Simulation summary

When Sr2CoPdO4 (#6) is calculated with r²SCAN+U, the maximum atomic magnetic moment μ_max is 2.45 μ_B, the magnetisation μ_0M is 0.00 T and the energy by which FM order is favored over the best competing order is -75 meV per magnetic atom.
When Ti3VO8 (#21) is calculated with r²SCAN+U (remark: the magnetic order is undecided), the net magnetization is 0.1 μ_B/atom.
We ran r2SCAN on CuGe2O5 (#58) and found that its ΔE_f is -1.4 eV per atom.
When the (10-1) facet of TiVPd2Si2 (#11) is calculated with r2SCAN, the electron work function is 4.3 eV.
When Ti3NbFe6Sb4 (#35) (double counting: fixed, bands: r2scan, kelvin: 600) is calculated with r²SCAN+DMFT at 600 K with a fixed double counting, the relative DMFT spectral weight of the magnetic ions at the poorer gap edge (taken as 0 for no gap or a gap set by a wide band) is 0.00 %.
We ran r²SCAN+U on Gd2VO5 (#11) and found that its net magnetization is 0.0 μ_B/atom.
When orthorhombic FeAlO3 is calculated with r²SCAN+U, the elastic shear modulus is 91 GPa and the E is 237 GPa.
When K4Re2OCl10 (#139) is calculated with r²SCAN+rVV10, the maximum atomic magnetic moment μ_max is 1.05 μ_B, the magnetisation μ_0M is 0.00 T and the energy by which FM order is favored over the best competing order is -299 meV per magnetic atom.
When PbCrO4 (#141) is calculated with HSE06, the computed electronic band gap is 2.7 eV. Experiment gives PbCrO4 (monazite, monoclinic P21/n, P21/c) a band gap of 2.3 eV (optical absorption).
When La2ZrTi4N8 (#139) is calculated with r2SCAN, the atomic volume is 13 A^3/atom.
When CaMnAl2O6 (#5) is calculated with r²SCAN+U, the computed minimum vertical gap between the valence and conduction bands is 3.47 eV.
We ran r2SCAN on Ti3C (#136) and found that its density is 4.45 g/cm³, its E_coh is 5.89 eV per atom and its density of states at the Fermi level is 0.731 per eV per atom.
We ran r2SCAN on InNbWN4 (P4122) and found that its density is 8.60 g/cm³, its formation energy with respect to competing phases is 116 meV per atom, its E_coh is 5.66 eV per atom and its density of states at the Fermi level is 0.40 per eV per atom.
When Zr4Sb3 (#220) is calculated with r2SCAN, the density is 7.52 g/cm³, the formation energy with respect to competing phases is 41 meV per atom, the E_coh is 5.13 eV per atom and the density of states at the Fermi level is 0.72 per eV per atom.
We ran r2SCAN on the (10-11) facet of 6H-SiC (#186) (remark: may be polar) and found that its surface energy per unit area is 3.5 J/m². Experiment gives SiC (hexagonal, P63mc) a mean surface energy of 3 J/m².
We ran r2SCAN on LiMnN (#129) and found that its ΔE_f is -0.5 eV per atom.